La4Ga3 (R-3) by HSE => electronic density of states near the Fermi level (within about 0.4 eV) 0.789 states/eV per atom
HfMn3Ga8 (P3m1) by GGA-PBEsol => electronic density of states near the Fermi level (within about 0.4 eV) 0.475 states/eV per atom, spin polarisation in the vicinity of the Fermi level -1.42 %, maximum local spin moment 3.287 μ_B
Rb3NiO2 (P42/mnm), no spin by r²SCAN => electronic density of states near the Fermi level (within about 0.4 eV) 0.929 states/eV per atom, total energy relative to the FM-initialised calculation 541.0 meV per Ni atom
ordered Sn0.5Ge0.1875Si0.3125 (Pm) by r²SCAN => electronic density of states near the Fermi level (within about 0.4 eV) 0.092 states/eV per atom
Mn5B2 (C2/c), +1% uniaxial strain along [010] by r²SCAN => electronic density of states near the Fermi level (within about 0.4 eV) 0.560 states/eV per atom, spin polarisation in the vicinity of the Fermi level -27.53 %, maximum local spin moment 3.300 μ_B, strain energy 1.968 meV per atom, σ (uniaxial, tension positive) 3.130 GPa
UFe6Ge6 (P6/mmm) by r²SCAN => electronic density of states near the Fermi level (within about 0.4 eV) 0.726 states/eV per atom, spin polarisation in the vicinity of the Fermi level 2.51 %, maximum local spin moment 2.552 μ_B
YAu3As2 (C2/m) by GGA-PBEsol => electronic density of states near the Fermi level (within about 0.4 eV) 0.222 states/eV per atom
hcp cobalt, spins up-down-up-down by r²SCAN => electronic density of states near the Fermi level (within about 0.4 eV) 1.117 states/eV per atom, maximum local spin moment 1.730 μ_B; vs lab value: Co (P63/mmc): ordered moment = 1.71 μB (powder, for Co)
Nb2MoWSe8 (Pm), -1% biaxial strain in the (001) plane by rSCAN => electronic density of states near the Fermi level (within about 0.4 eV) 0.381 states/eV per atom
B6P3NSb2 (P3m1) by r²SCAN => electronic density of states near the Fermi level (within about 0.4 eV) 0.102 states/eV per atom
Zr3Ti3C2N4 (Pmm2) by r²SCAN => electronic density of states near the Fermi level (within about 0.4 eV) 0.329 states/eV per atom
Sr8InN4 (R-3m) by LDA (remark: doubtful: the average over energy may be far from the value at the Fermi level itself, and can even change the other way) => electronic density of states near the Fermi level (within about 0.4 eV) 0.446 states/eV per atom
GeSi10C5 (P3m1), at 16 GPa by r²SCAN => electronic density of states near the Fermi level (within about 0.4 eV) 0.228 states/eV per atom
PdSn3 (Cmce), +3% biaxial strain in the (100) plane by r²SCAN => electronic density of states near the Fermi level (within about 0.4 eV) 0.364 states/eV per atom, mean in-plane normal stress in the tension-positive convention 3.964 GPa
Mn3Al2B2 (Cmmm), no spin by TASK => electronic density of states near the Fermi level (within about 0.4 eV) 0.752 states/eV per atom
Hf2Fe2Ir4CoNi3Ga4 (Fmm2) by BLYP => electronic density of states near the Fermi level (within about 0.4 eV) 0.589 states/eV per atom, spin polarisation in the vicinity of the Fermi level -38.98 %, maximum local spin moment 2.595 μ_B
HfVPt2Se8 (P2/m), spins alternating (100) planes by rVV10 => electronic density of states near the Fermi level (within about 0.4 eV) 0.485 states/eV per atom, maximum local spin moment 1.308 μ_B, ΔE with respect to the FM-initialized state 61.37 meV per V atom
TiNb11 (Immm) by vdW-DF3-opt2 => electronic density of states near the Fermi level (within about 0.4 eV) 1.470 states/eV per atom
Mo2WAl3O12 (C2/m) by r²SCAN => electronic density of states near the Fermi level (within about 0.4 eV) 0.153 states/eV per atom
Mg4BC (P-3m1), P-3m1 order with 0% unlike pairs by r²SCAN => electronic density of states near the Fermi level (within about 0.4 eV) 0.229 states/eV per atom, energy relative to the ordered P3m1 structure 205.1 meV per atom
W2V2S5Te3 (Pm) by OFR2 => electronic density of states near the Fermi level (within about 0.4 eV) 0.536 states/eV per atom
cabriite (Pd2CuSn), at 4 GPa by r2SCAN+SOC => electronic density of states near the Fermi level (within about 0.4 eV) 0.433 states/eV per atom, enthalpy relative to the P4/mmm phase 28.62 meV per atom
Ti3VN2 (Imma) by v2-sregTM => electronic density of states near the Fermi level (within about 0.4 eV) 0.573 states/eV per atom
La2Mn4RhB4 (Fmmm) by LDA => electronic density of states near the Fermi level (within about 0.4 eV) 0.764 states/eV per atom, spin polarisation in the vicinity of the Fermi level -14.35 %, maximum local spin moment 1.726 μ_B